formula; space group; case; functional; remark; atomic volume [Å³ per atom]; experiment
Ti₃Ni₃Al₂; No. 6; +2% uniaxial strain along [001]; PET-OMat-S (machine-learned potential); -; 14; -
LaBiIn2O6; P-3m1; -; DFT-PBEsol; -; 15; -
MgIr₆Ga₆; No. 191; at 16 GPa; DFT-PBEsol; -; 15; -
ZrTaW₂Si₈; No. 21; -2% uniaxial strain along [100]; PET-OMat-S (machine-learned potential); -; 14; -
Mo₅B₆; No. 65; -; MACE-MPA-0 (machine-learned potential); -; 10; -
SrMn₂Sb₂; No. 164; -; PET-OMat-S (machine-learned potential); "not the ground state; doubtful: it relaxed to a cell whose proportions differ from the given one's by over 8%"; 29; -
2H-Si₀.₅Ge₀.₅; -; -1.2% biaxial strain in the (11-20) plane; Tersoff (force field); -; 21; -
W2Se3Te; Pmc21; -; PET-OMat-S+D3(BJ) (machine-learned potential); -; 21; -
ordered Sn₀.₁Ge₀.₉; No. 44; -; DFT-PBE; -; 25; -
ordered Sn₀.₇₅Ge₀.₂₅O₂; No. 121; at 15 GPa; rigid-ion Morse (force field); -; 10; -
NbWMo₂S₈; No. 187; -; GFN1-xTB (tight binding); doubtful: it relaxed to a cell whose proportions differ from the given one's by over 8%; 17; -
In₃PAsSb; No. 44; -; BLYP; -; 33; -
InBi; F-43m; -; PET-OMat-S (machine-learned potential); -; 40; InBi (P4/nmm): volume = 29.88 Å³/atom (diffraction)
ordered Mg₀.₅Cd₀.₅Te; No. 166; -; PET-MAD-S 1.6 (machine-learned potential); -; 27; -
SrCd₂Sb₂; No. 164; -; DFT-PBE; -; 31; volume = 30.04 Å³/atom (diffraction)
ordered Hf₀.₅Zr₀.₅Ta₁.₅Nb₀.₅C₃; No. 8; +2.25% uniaxial strain along [001]; SevenNet-0 (machine-learned potential); -; 12; -
α-BiFeO₃; -; +3.6% biaxial strain in the (0001) plane; PET-OMat-S (machine-learned potential); -; 14; unstrained BiFeO3 (R3c): volume = 12.47 Å³/atom (295 K, diffraction)
Cd₂HgTe₃; No. 22; -; MACE-MPA-0 (machine-learned potential); -; 37; -
hexagonal GeSb₄Te₇; -; +1.5% biaxial strain in the (0001) plane; rev-vdW-DF2; -; 32; -
TaSiCSn; No. 25; at 5 GPa; DFT-PBEsol; -; 16; -
In3GaAlSb5; Cm; -1.5% biaxial strain in the (100) plane; PET-OMat-S+D3(BJ) (machine-learned potential); -; 32; -
ordered Sn₀.₅Si₀.₅O₂; No. 216; at 2 GPa; MACE-MPA-0 (machine-learned potential); -; 23; -
Pd2CrNiO4; P2/m; -; SevenNet-0 (machine-learned potential); -; 12; -
ordered In₀.₂₅Ga₀.₂₅Al₀.₅N; No. 115; -; MACE-MPA-0+D3(BJ) (machine-learned potential); -; 12; -